Calculated properties

With evGW0, we obtain for rhombohedral perovskite CsGeBr3 (after r2SCAN+rVV10 structural relaxation) a calculated energy band gap of 2.33 eV.

With HSE06, we obtain for griceite (LiF) a formation enthalpy of -3.06 eV atom⁻¹. In the lab, LiF (Fm-3m) shows a formation enthalpy of -3.197 eV/atom (single crystal, 298.15 K).

Calculations on rock-salt BaO [Fm-3m] with LDA yield a unit-cell edge length a of 5.434 Å. In experiments on it, a = 5.53 Å (rock salt).

With r²SCAN, we obtain for Co2Sc [Fd-3m] a total magnetic moment per atom of 0.72 μB per atom.

Calculations on SnCu2Tl2S4 [Ibam] (at the r2SCAN geometry) with r2SCAN with independent particles and HSE06's gap, where absorption reaches 1 per μm (remark: by direct transitions alone, 0.64 eV above the indirect gap) yield a calculated optical band gap of 1.68 eV. In experiments on it, the band gap is 1.4 eV (powder).

With revPBE+D3, we obtain for orthorhombic CoHoO3 a unit-cell edge length a of 5.470 Å, a b of 7.338 Å and a cell length c of 5.088 Å. When it is measured, a = 5.416, b = 7.375, c = 5.144 Å (diffraction, on the paper's own axes).

With r2SCAN+D4, we obtain for Ce2O3 [P-3m1] a formation enthalpy of -3.67 eV atom⁻¹. In experiments on it, the formation enthalpy is -1800 kJ/mol (298 K).

Calculations on Gd2Ba3P4S16 [Pbcn] with r2SCANh yield a Gd spin moment of 7.00 μ_B.